Simulation summary

## Mo<sub>2</sub>S<sub>2</sub>SeTe, freestanding sheet
HSEsol results
calculated minimum direct band gap: 1.785 eV

## tetragonal NiO (space group I4/m, #87)
r2SCAN+rVV10 results
calculated bandgap energy: 0.00 eV
lab value: NiO (phase not stated): band gap = 3.6 eV (approximate, p-type)

## rhombohedral Na<sub>5</sub>InF<sub>8</sub> (space group R-3m, #166), started as C2/m
HSE06+BSE results
median photon energy hν for optical transitions: 11.56 eV

## TaCo5Al4 (space group P4/mmm), at 6 GPa
OFR2 results
average DOS within approximately ±0.2 eV of the Fermi level: 0.362 states/eV per atom

## rhombohedral BiAt<sub>3</sub> (space group R-3, #148)
HSE06+D3(BJ) results
average electron effective mass: 0.28 m_e

## tetragonal MnCoAl (space group I4mm, #107), on the lattice of MnCoGa
HSE06 hybrid DFT results
net magnetization: 1.74 μB per atom

## Ba2CdO3 (space group I4/mmm)
r2SCAN meta-GGA results
average electron effective mass: 0.41 m_e

## Ag3ClI2 (space group Imm2)
MACE-MPA-0 (machine-learned potential) results
remark: without LO-TO splitting
top zone-centre optical mode: 155 cm-1

## monoclinic ZnPb<sub>4</sub>Se<sub>2</sub>Te<sub>3</sub> (space group C2/m, #12), on the lattice of ZnHg4Se2Te3
r2SCAN meta-GGA results
mean nearest-neighbour distance: 2.830 Å
⟨d<sub>NN</sub>⟩ (Pb site, 6-fold coordination): 3.040 Å

## trigonal KTlBiH (space group P3m1, #156)
PET-OMat-S (machine-learned potential) results
formation energy from the elements: -0.06 eV/atom

## monoclinic C<sub>4</sub>Br<sub>2</sub>F<sub>6</sub>Te (space group C2/c, #15)
AM05 results
average electron effective mass: 3.26 m_e

## MoPtCo (space group Cmmm)
HSE06 hybrid DFT results
formation energy from the elements: 0.21 eV/atom

## orthorhombic Ta<sub>5</sub>Mo<sub>3</sub>N<sub>8</sub> (space group Amm2, #38)
r2SCAN meta-GGA results
average DOS within approximately ±0.4 eV of the Fermi level: 0.392 states/eV per atom
Hill-averaged shear modulus G<sub>H</sub>: 193.1 GPa
Hill-averaged Young's modulus: 491.3 GPa
Poisson's ratio (Voigt–Reuss–Hill average): 0.272
isotropic aggregate V<sub>P</sub>: 6.877 km/s
speed of sound (shear waves, polycrystal): 3.850 km/s

## tetragonal HgPbTe<sub>2</sub> (space group P-4m2, #115)
vdW-DF-cx results
formation energy from the elements: -0.02 eV/atom

## Cu2ZnSnS4 (space group Ama2)
DFT-LDA results
volume per atom: 19.3 A^3/atom
lab value: Cu2ZnSnS4 (I-4): volume = 20.02 Å³/atom (293 K, diffraction)

## monoclinic C<sub>6</sub>H<sub>8</sub>Cl<sub>2</sub>N<sub>2</sub>Pt (space group P2/c, #13)
rMS-RPBEl results
remark: doubtful
hole effective mass (harmonic mean over directions): 0.630 m_e

## trigonal Li<sub>2</sub>SnF<sub>6</sub> (space group P321, #150), +1% biaxial strain in the (10-10) plane
r2SCAN meta-GGA results
strain energy E<sub>s</sub>: 0.548 meV atom⁻¹
mean in-plane stress σ<sub>∥</sub> (positive = tensile): 0.730 GPa

## VCuAl (space group P4/nmm), -0.5% biaxial strain in the (100) plane
DFT (PBEsol) results
average DOS within approximately ±0.2 eV of the Fermi level: 0.544 states/eV per atom
strain energy E<sub>s</sub>: 0.511 meV atom⁻¹
mean in-plane stress σ<sub>∥</sub> (positive = tensile): -1.083 GPa

## hexagonal BaAu<sub>3</sub>Ni<sub>2</sub> (space group P6/mmm, #191)
SG4 results
average DOS within approximately ±0.2 eV of the Fermi level: 0.636 states/eV per atom

## Heusler MnFe<sub>2</sub>Si, +3% biaxial strain in the (001) plane
r2SCAN meta-GGA results
remark: doubtful: the run may have ended in a false, metastable or unconverged electronic or spin state
net magnetization: 1.41 μB per atom
lab value: unstrained MnFe2Si (L2_1, Fm-3m): saturation moment per atom = 0.583 μB

## orthorhombic AgHgSI (space group Pmma, #51), +2.4% biaxial strain in the (001) plane, other dimensions held
LMBJ results
calculated minimum direct band gap: 2.233 eV

## tetragonal YScPt<sub>2</sub> (space group P4/mmm, #123)
AM05 results
calculated bandgap energy: 0.00 eV

## cubic MnCo<sub>2</sub>Sn (space group Fm-3m, #225), +0.5% biaxial strain in the (111) plane
BLYP results
average DOS within approximately ±0.2 eV of the Fermi level: 0.310 states/eV per atom
average electron speed at the Fermi level: 5.633 10⁵ m/s
spin polarization near E<sub>F</sub>: 84.65 %
maximum local spin moment: 3.115 μB
lab value: unstrained MnCo2Sn (L2_1, Fm-3m): ordered moment = 4 μB (for Mn)

## orthorhombic Pb<sub>2</sub>Ge<sub>2</sub>SSe<sub>3</sub> (space group Cmmm, #65)
DFT (PBEsol) results
volume per atom: 24.6 A^3/atom

## rhombohedral Sr<sub>2</sub>PtGe (space group R3m, #160)
DFT-LDA results
average DOS within approximately ±0.2 eV of the Fermi level: 0.625 states/eV per atom
Hill-averaged shear modulus G<sub>H</sub>: 10.28 GPa
Hill-averaged Young's modulus: 28.03 GPa
stiffness matrix element C11: 87.55 GPa
stiffness matrix element C12: 41.28 GPa
stiffness matrix element C13: 17.84 GPa

## CuBiO2 (space group Pma2)
r2SCAN+D3(BJ) results
remark: doubtful
hole effective mass (harmonic mean over directions): 2.070 m_e

## hexagonal YF<sub>3</sub> (space group P6<sub>3</sub>/mmc, #194)
HSE06+BSE results
E<sub>b</sub> (lowest direct exciton): 1.566 eV
E<sub>X</sub> (lowest bright state): 8.317 eV
n(589 nm) with excitonic effects: 1.710
lab value: YF3 (Pnma): refractive index = 1.46 (at 2500 nm)

## trigonal Pb<sub>3</sub>TaTi<sub>2</sub>O<sub>9</sub> (space group P-3m1, #164)
DFT (PBEsol) results
average DOS within approximately ±0.4 eV of the Fermi level: 0.245 states/eV per atom

## orthorhombic Ba<sub>2</sub>IrCuCd<sub>4</sub> (space group Amm2, #38)
PET-MAD-S 1.6 (machine-learned potential) results
K<sub>0</sub>: 38 GPa

## orthorhombic CuAg<sub>3</sub>Mo<sub>2</sub>Te<sub>8</sub> (space group F222, #22), +2% biaxial strain in the (010) plane, other dimensions held
HSE06 hybrid DFT results
calculated minimum direct band gap: 0.752 eV

## tetragonal RbAgC<sub>2</sub> (space group P4<sub>2</sub>/mmc, #131)
DFT-LDA results
remark: doubtful: it relaxed to a cell whose proportions differ from the given one's by over 8%
formation energy from the elements: 0.50 eV/atom

## trigonal Hf<sub>4</sub>ZrS<sub>6</sub>Se<sub>4</sub> (space group P3m1, #156), at 1 GPa
r2SCAN+D3(BJ) results
remark: doubtful: the result may have an error that comes from the set-up or the analysis
average electron effective mass: 0.64 m_e